formula, symmetry, case, functional, remark, result, expt.
Al2NP, P3m1, "under biaxial strain of +2.4% in the (0001) plane, other dimensions fixed", PBE, -, lowest zone-center optical phonon frequency (negative if imaginary) 145.0 1/cm, -
Ca3BN3, P4/mmm, +2.25% uniaxial strain parallel to [100], HSE06@PBE, -, calculated band-gap energy 1.52 eV, -
Sc3YB2N6, Cm, under biaxial strain of -1% in the (100) plane, LDA, -, conduction-band effective mass 1.17 mₑ, -
In, I41/amd, -, PBEsol, without LO-TO splitting, highest-frequency Γ mode without LO–TO splitting 119 1/cm, -
In3AlAs4, Cm, -, PBEsol, -, shortest In nearest-neighbour distance 2.603 Å; longest In–X distance (X = first-shell neighbor) 2.656 Å, -
NiAg, P4/mmm, -, SevenNet-0 (machine-learned potential), -, "second-order elastic constant C44 50.25 GPa; Voigt-Reuss-Hill Poisson ratio ν_VRH 0.343; longitudinal sound velocity vl (polycrystalline) 4.406 km/s; speed of sound (shear waves, polycrystal) 2.155 km/s; Debye temperature derived from elastic moduli 297.7 K", -
Sr2Mn2ZnAs3, I4mm, -, SevenNet-0 (machine-learned potential), not the ground state, atomic volume 21.6 A^3/atom, -
Cr4AlSnC2, P-6m2, under biaxial strain of -1.2% in the (0001) plane, PBEsol, -, strain perpendicular to the (0001) plane 0.834 %, -
BiSbSe3, -, "sheet, +0.75% biaxial strain in its plane", PET-OMAD-S+D3(BJ) (machine-learned potential), without LO-TO splitting, highest-frequency Γ mode without LO–TO splitting 212 1/cm, -
Ni3PtSi4, Pm, +1.2% uniaxial strain parallel to [001], r²SCAN, -, atomic volume 12.8 A^3/atom, -
Y2GeSiO7, Cm, -, WC, -, hole effective mass (harmonic mean over directions) 2.866 mₑ, -
LiGe3O4, Cmmm, at 20 GPa, WC, -, calculated band-gap energy 0.00 eV, -
CdAl2SiO6, P-3m1, -, rSCAN, -, hole effective mass (harmonic mean over directions) 1.381 mₑ, -
NaCl-type ScS, -, "under biaxial strain of +1.5% in the (110) plane, other dimensions fixed", PET-OMAD-S (machine-learned potential), -, total energy per atom referenced to zero strain 5.662 meV atom⁻¹; avg. in-plane stress (+ = tension) 3.442 GPa, -
MgZn2, C2/c, -, r²SCAN, doubtful, structural energy difference relative to the P63/mmc form 121.2 meV atom⁻¹, -
MnZn3SeTe3, Amm2, at 2 GPa, BLYP, -, maximum spin magnetic moment on a single atom 4.156 Bohr magnetons, -
GaAlN2, R3m, under biaxial strain of +1% in the (0001) plane, PBE, -, calculated min. direct gap 2.442 eV, -
AlGaAs2, P-4m2, under biaxial strain of +0.8% in the (001) plane, PBEsol, -, atomic volume 23.0 A^3/atom, -
HfMoS4, P-6m2, -, LDA, -, lowest zone-center optical phonon frequency (negative if imaginary) 27.15 1/cm, -
Ba2ZrSnO6, P4/mmm, -, r²SCAN, -, calculated min. direct gap 4.301 eV, "BaZr0.5Sn0.5O3 (alloy, Pm-3m): band gap = 4.2 eV (UV-vis diffuse reflectance at room temperature)"
V4S7Se, R3m, -, LDA, -, magnetization M 0.17 μB per atom, -
Bi2Sc2Se3Te3, Cm, at p = 1.5 GPa, HSE06, -, calculated min. direct gap 0.587 eV, -
β-LiGaO2, -, under biaxial strain of +1% in the (010) plane, PBE, -, atomic volume 11.3 A^3/atom, unstrained LiGaO2 (Pna21): volume = 10.75 Å³/atom (diffraction)
Sr2AlNbO6, P4/mmm, -, SevenNet-0 (machine-learned potential), -, ΔHf -2.93 eV atom⁻¹, -
Pb2ZrSnO6, I4mm, under biaxial strain of -0.5% in the (001) plane, PBE, -, strain perpendicular to the (001) plane 0.464 %, -
InAlO3, R3c, -, PBE0@PBE, -, calculated min. direct gap 4.534 eV, -
litharge (PbO), -, under biaxial strain of -0.5% in the (001) plane, LDA, -, total energy per atom referenced to zero strain 0.411 meV atom⁻¹; avg. in-plane stress (+ = tension) -0.662 GPa, -
SiGeO4, Cmmm, -, RPBE, -, atomic volume 9.1 A^3/atom, -
Pb2AlNbO6, P4/mmm, under biaxial strain of +1.5% in the (001) plane, LDA, -, strain perpendicular to the (001) plane -1.112 %, -
Ta5NbRu6, C2/m, -, PBEsol, -, density of states within about 0.4 eV of the Fermi energy 0.849 states/eV per atom, -
Nb2Ti3W3N8, P3m1, "under biaxial strain of +3% in the (0001) plane, other dimensions fixed", LDA, -, density of states within about 0.4 eV of the Fermi energy 0.378 states/eV per atom, -
Li2O, Pn-3m, -, vdW-DF-C09, -, lowest zone-center optical phonon frequency (negative if imaginary) -108.8 1/cm, -